CrB6H16 (P-1): theory against experiment

Volume
- measured: 8.69 Å³/atom (193 K, diffraction)
- calculated, r²SCAN+rVV10: 8.05 Å³/atom